Computed values

HSE06@PBE gives a (110) slab of cadmium oxide (CdO) (approximately 9 Å thick, with Mg on the outermost Cd sites) a conduction band minimum below the vacuum level of 4.4 eV. PBEsol gives BeZnSTe (0 1 0) [Cm, monoclinic] (5.8 Å thin film) a mean NN distance of 2.217 Å, a slab thickness d between the centres of the outermost atoms of 4.538 Å and a minimum interatomic distance of 2.027 Å. PBEsol predicts that Sb substituting for Se in NaCrSe2 [R-3m] (1 in 14) has a net magnetic moment of the simulation cell (spin only) of 20 μB and a largest local magnetic moment (spin contribution) of 2.782 μB. HSE06@PBE gives a two-dimensional (2D) nanosheet of brucite MgH2O2 [P-3m1, trigonal] (3-layer) a calculated E_g^dir of 5.055 eV. PBE gives face-centered cubic cobalt a spin polarization around the Fermi energy of -68.64 %, a largest local magnetic moment (spin contribution) of 1.660 μB, a direction-averaged Drude plasma frequency of 7.412 eV and a direction-averaged ρλ of 4.575 10⁻¹⁶ Ω m². In the lab, Co (P63/mmc) shows a plasma energy of 3.97 eV (Drude fit by eye to infrared optical constants) and a product of resistivity and mean free path of 12.2 10⁻¹⁶ Ω m² (film, by Fuchs' model, Fuchs-Sondheimer fit of resistivity against thickness). In the lab, Co (cubic close-packed (fcc), nanocrystalline, Fm-3m) shows an ordered moment of 1.8 μB (film, 21.6 nm, for Co, 300 K, SQUID magnetometry). PBE predicts that the Ni_V defect in NbVN2 [Pmm2, orthorhombic] (on 1 of 8 sublattice sites) has a substitutional energy of 3.6 eV. MACE-MPA-0 (machine-learned potential) predicts that pyrite-type germanium dioxide has a ΔH_f of -1.6 eV/atom. In experiments on GeO2 (phase not stated), the formation enthalpy is -536.8 kJ/mol, or -1.855 eV/atom (298 K). rVV10 gives a two-dimensional (2D) nanosheet of lead(II) oxide (PbO) [P4/nmm, tetragonal] (1-layer) a ΔH_f of -1.1 eV/atom.